DFT results

NO₂SrTa [P4mm]
functional: MS0
remark: doubtful
mh* (harmonic average over directions): 0.580 m_e

zirconium titanium vanadium carbide (Zr₂Ti₃VC₆) [P4/mmm]
functional: LDA
density of states within about 0.4 eV of the Fermi energy: 0.299 states/eV per atom

CsN2 [I4/mmm]
functional: PBEsol
calculated E_gap: 0.0 eV

GeHfO₈Si₂ [Immm]
functional: HSE06
average volume per atom: 9 Å³ per atom

Au2Al2SeS3 [P1]
functional: PBEsol
polycrystalline longitudinal sound velocity: 4.274 km s⁻¹
transverse acoustic velocity vT in polycrystalline form: 2.208 km s⁻¹
Debye temperature derived from elastic moduli: 275.2 K

sodium wolframate [I4̄2m]
functional: PET-OMat-S (machine-learned potential)
average volume per atom: 20 Å³ per atom
experiment: Na2WO4 (Fd-3m): volume 13.59 Å³/atom (298 K, diffraction)

MoSSe [Cm], +0.75% biaxial strain in the (100) plane
functional: CHGNet 0.3.0+D3(BJ) (machine-learned potential)
minimum optical phonon frequency ω_min at the Γ point (imaginary modes negative): 105.7 cm^-1

intermetallic Pd₇Cd [Fm3̄m], uniaxial strain ε = -2.4% along [110]
functional: GFN1-xTB (tight binding)
energy difference ΔE with respect to the unstrained lattice: 1.512 meV/atom
uniaxial stress (+ tensile, − compressive): -1.783 GPa

indium gallium arsenide (InGa₅As₆) [P31m], uniaxial strain ε = +1.5% along [112̄0]
functional: MACE-MPA-0 (machine-learned potential)
average volume per atom: 25 Å³ per atom

Ca2InO3Cl [P4/nmm]
functional: LC-ωPBE
calculated Eg^dir: 10.23 eV

B1 magnesium telluride
functional: GLLB-SC
calculated E_gap: 1.8 eV
experiment: MgTe (F-43m): band gap 3.5 eV (quoted in the Experimental column of Table 1)

intermetallic Rh₅Cd [P4/mmm], uniaxial strain ε = +1.2% along [110]
functional: HSE06
density of states within about 0.2 eV of the Fermi energy: 0.856 states/eV per atom
energy difference ΔE with respect to the unstrained lattice: 1.529 meV/atom
uniaxial stress (+ tensile, − compressive): 2.902 GPa